According to DFT (PBEsol), TaNbN(100) (No. 129) (4.7 Å film) has a near-Fermi-level density of states (DOS, window half-width ≈ 0.2 eV) of 0.796 states/eV per atom.
According to vdW-DF2, the (11-20) surface of Sc3C2F (P-3m1) (6.6 Å film) has a calculated band gap E_g of 0.74 eV.
According to DFT-LDA, a neutral nitrogen vacancy (VN) (site 7 of 8) in InGa7N8 (No. 156) (48-atom cell) has an average displacement of first-nearest-neighbor atoms away from the defect site of -0.068 Å and a largest host-atom relaxation distance of 0.104 Å.
At the DFT (PBEsol) level, FeCo3(001) (No. 15) (4.0 Å film) shows a γ_surf of 2.51 J/m².
According to DFT (PBEsol), Ti2Ni2GeSi(010) (No. 11) (7.3 Å film) has a γ_surf of 2.64 J/m².
According to DFT (PBE), the (001) surface of In (Cmce) (12.6 Å film) has a calculated band gap E_g of 0.00 eV. When bulk In (phase not stated) is measured, the band gap is 0 eV (a metal, no gap).
At the PBE+D3(BJ) level, neutral carbon on the silicon site (CSi) (site 2 of 2) in 4H-SiC (32-atom cell, C-rich) shows a ΔE_f of 3.20 eV.
According to r2SCAN meta-GGA, a neutral Ga vacancy (3-fold site) in AuGa8Sb (C2) (30-atom cell) has a near-Fermi-level density of states (DOS, window half-width ≈ 0.4 eV) of 0.380 states/eV per atom.
At the DFT (PBE) level, CsYCdSe3 (Cmcm) shows a cell volume per atom of 32.9 Å^3/atom. As measured, it has a volume of 30.91 Å³/atom (153 K, diffraction).
According to PBE+D3(BJ), a sheet of 3R-MoSSe (R3m) (4 layers) has a mean nearest-neighbour distance of 2.445 Å, a thickness excluding van der Waals radii of 21.68 Å and a mean layer spacing of 6.146 Å.
According to DFT (PBE), a (001)-cut slab of HfNi4As2 (about 8 Å thick (on the ordered crystal's own axes)) has an a of 7.065 Å, a mean nearest-neighbour distance of 2.393 Å and a thickness excluding van der Waals radii of 6.076 Å.
According to DFT (PBEsol), MgHgTe2 (No. 115) has an energy relative to the composition-weighted average of MgTe and HgTe in their F-43m forms of 12.56 meV/atom.
According to PBE+SOC, a 2D sheet of SnGeC2 (remark: doubtful: it includes the strain energy of another functional's geometry) has a mixing energy relative to isostructural GeC and SnC sheets of 46.26 meV/atom.
At the HSE06@PBE level, a (001) film of MgO (about 8 Å thick, with Zn for the outermost Mg) shows a calculated band gap E_g of 3.13 eV.
At the DFT (PBEsol) level, TaNbRu2(110) (No. 123) (6.5 Å film) shows a work function φ of 4.88 eV.
According to RPBE, a sheet of ScGeSbTe4 (R3m) (1 layer) (remark: doubtful: it includes the strain energy of another functional's geometry) has an E_form of -0.29 eV per atom.
At the HSE06@PBE level, a neutral oxygen vacancy (VO) in alpha-cristobalite SiO2 (No. 92) (24-atom cell) shows a calculated widest band gap in the vicinity of the Fermi level of 7.019 eV and a calculated energy gap between occupied and unoccupied states of 7.019 eV. Experimentally, undoped SiO2 (amorphous, fused silica) has a band gap of 9.0 eV (298 K).
According to PW91, CoCu3 (No. 221) has a near-Fermi-level density of states (DOS, window half-width ≈ 0.2 eV) of 1.005 states/eV per atom, a mean Fermi speed of 2.302 10⁵ m/s, a spin polarization ratio near the Fermi energy of -69.30 % and a largest on-site spin moment of 1.323 μB.
At the DFT (PBE) level, the (010) surface of Ni2GeSi (P21/m) (6.8 Å film) shows a work function φ of 4.68 eV.
According to DFT (PBEsol), β-CoAl(110) (6.0 Å film) has a γ_surf of 2.46 J/m².
According to DFT-LDA, a 2D sheet of Ta2SSe3 (No. 6) (2 layers) (remark: doubtful) has a work function φ of 5.82 eV.
At the DFT-LDA level, NiZnSn2(10-10) (No. 164) (3.6 Å film) shows a calculated band gap E_g of 0.00 eV.
According to DFT (PBEsol), zinc-blende InP(110) (10.5 Å film) has an ionization potential of 5.32 eV. In experiments on the (110) surface of InP (F-43m), the ionisation energy is 5.68 eV (single crystal, (110) face, photoelectric threshold).
According to DFT (PBEsol), a 2D sheet of TiSSe (No. 156) (1 layer) has a work function φ of 5.46 eV.